Computed values

r2SCAN predicts that TlAgC2O6 [R-3] has a calculated E_g (direct) of 1.16 eV and a calculated E_g (with SOC) of 1.10 eV.
HSE06 predicts that AuMnTlS2 [Cmme] has a calculated E_g (direct) of 1.55 eV and a calculated E_g (with SOC) of 1.19 eV.
r2SCAN predicts that YScO2S [P21/m] has a calculated E_g (direct) of 3.92 eV.
HSE06 predicts that Gd2SrK7B15O30 [R32] has a calculated E_g (direct) of 6.10 eV.
HSE06 gives SrK2GeO4 [I-4] a calculated E_g (direct) of 4.80 eV and a calculated E_g (with SOC) of 4.72 eV.
r2SCAN+U gives Ca3Mn2WO9 [P21/c] a calculated E_g (direct) of 0.55 eV and a calculated E_g (with SOC) of 0.05 eV.
HSE06 predicts that CaTb2Te4 [P2/m] (remark: 4f levels left out) has a calculated E_g (direct) of 1.14 eV, a calculated E_g (with SOC) of 0.84 eV and a calculated smallest same-k valence-to-conduction gap with SOC of 0.84 eV.
HSE06 gives PaGa2NaCl8 [P2/m] a calculated E_g (direct) of 1.85 eV, a calculated E_g (with SOC) of 1.67 eV and a calculated smallest same-k valence-to-conduction gap with SOC of 1.67 eV.
HSE06 gives cubic CsMgPO4·6H2O a calculated E_g (direct) of 6.46 eV and a calculated E_g (with SOC) of 6.44 eV.
HSE06 predicts that TiSc3Ag3S8 [R-3m] has a calculated E_g (direct) of 1.67 eV and a calculated E_g (with SOC) of 1.62 eV.
HSE06 predicts that NdBN2 [R-3c] (remark: 4f levels left out) has a calculated E_g (direct) of 3.20 eV.
r2SCAN+rVV10 predicts that C16H15NO2S [P-1] has a calculated E_g (direct) of 2.99 eV.
HSE06 gives Fe2Na3S4 [Pnma] a calculated E_g (direct) of 2.69 eV.
HSE06 predicts that RbInBiH [R3m] has a calculated E_g (direct) of 0.47 eV and a calculated E_g (with SOC) of 0.00 eV.
HSE06 gives CeSr6O8 [Fm-3m] a calculated E_g (direct) of 4.65 eV, a calculated E_g (with SOC) of 4.47 eV and a calculated smallest same-k valence-to-conduction gap with SOC of 4.52 eV.
HSE06 gives C9H12N2O3S [P-1] a calculated E_g (direct) of 3.83 eV and a calculated E_g (with SOC) of 3.81 eV.
Experiment gives LaBS3 (Pna21) a band gap of 3.18 eV and a band gap of 2.9 eV (powder, diffuse reflectance). HSE06 predicts that LaBS3 [C2/m] has a calculated E_g (direct) of 2.85 eV and a calculated E_g (with SOC) of 2.85 eV.
HSE06 gives LiAcS2O8 [P-3m1] a calculated E_g (direct) of 7.35 eV, a calculated E_g (with SOC) of 7.36 eV and a calculated smallest same-k valence-to-conduction gap with SOC of 7.36 eV.
r2SCAN+U predicts that CrAlLi4O6 [C2] has a calculated E_g (direct) of 0.57 eV.
HSE06 gives Mo5AlMg3NaO20 [P-1] a calculated E_g (direct) of 5.18 eV and a calculated E_g (with SOC) of 5.18 eV.
r2SCAN+U gives NaV(SO4)2 [R-3] a calculated E_g (direct) of 1.83 eV.
r2SCAN predicts that NbYbLa2O6 [P2_1/c] has a calculated E_g (direct) of 0.22 eV and a calculated E_g (with SOC) of 0.00 eV.
HSE06 predicts that C6H7ClO3 [Pnma] has a calculated E_g (direct) of 4.03 eV and a calculated E_g (with SOC) of 4.03 eV.
HSE06 gives C8H9CuF8N4Sb [P4/nmm] a calculated E_g (direct) of 3.78 eV and a calculated E_g (with SOC) of 3.67 eV.